First-principles data

tetragonal O2Si [#141]; GW (G0W0@PBE); theoretical direct band gap: 9.802 eV [experiment: O2Si (P42/mnm): optical gap = 8.75 eV (single crystal, 290 K, optical absorption threshold)]
2H-CuAlO2 [P63/mmc], -1.5% uniaxial strain along [0001]; CHGNet 0.3.0 (machine-learned potential); atomic volume: 10.2 Å3/atom [experiment: unstrained CuAlO2 (P63/mmc): volume = 9.99 Å³/atom (diffraction)]
L12 FePt3; WC (remark: not the ground state); magnetic moment: 1.07 Bohr magnetons per atom [experiment: FePt3 (disordered, Fm-3m): saturation moment per atom = 1 μB (disordered by plastic deformation, 24.9 at.% Fe)]
LuAgS2 [I41/amd], +0.8% biaxial strain in the (100) plane; DFT-r2SCAN; theoretical direct band gap: 2.796 eV